{"compound": "epsilon-iron sesquioxide", "experiment": "Fe2O3 (Pna21): band gap = 2.1 eV (film, Tauc plot)", "method": "HSE", "computed band gap Eg [eV]": 3.27}
{"compound": "NaYI₂Br₂", "space_group": "P2/m, No. 10", "method": "GGA-PBE", "computed band gap Eg [eV]": 2.83}
{"compound": "KCdSb", "space_group": "P6₃/mmc, No. 194", "method": "HSE", "computed band gap Eg [eV]": 0.83}
{"compound": "CsBiS₂", "space_group": "P2₁/c, No. 14", "experiment": "band gap = 1.43 eV (β, CsSbS2 type)", "method": "HSE", "computed band gap Eg [eV]": 2.65}
{"compound": "CsMgI3", "space_group": "Pm-3m", "experiment": "CsMgI3 (CsNiCl3 type, P63/mmc): band gap = 4.8 eV (approximate value)", "method": "HSE", "computed band gap Eg [eV]": 2.10}
{"compound": "MgZr₂Br₆", "space_group": "P-3m1, No. 164", "method": "HSE", "computed band gap Eg [eV]": 1.34}
{"compound": "ilmenite-type zinc metatitanate", "space_group": "R-3, No. 148", "experiment": "band gap = 3.1 eV", "method": "r²SCAN", "computed band gap Eg [eV]": 3.48}
{"compound": "barium metaantimonate", "space_group": "P-31m, No. 162", "method": "GGA-PBE", "computed band gap Eg [eV]": 2.89}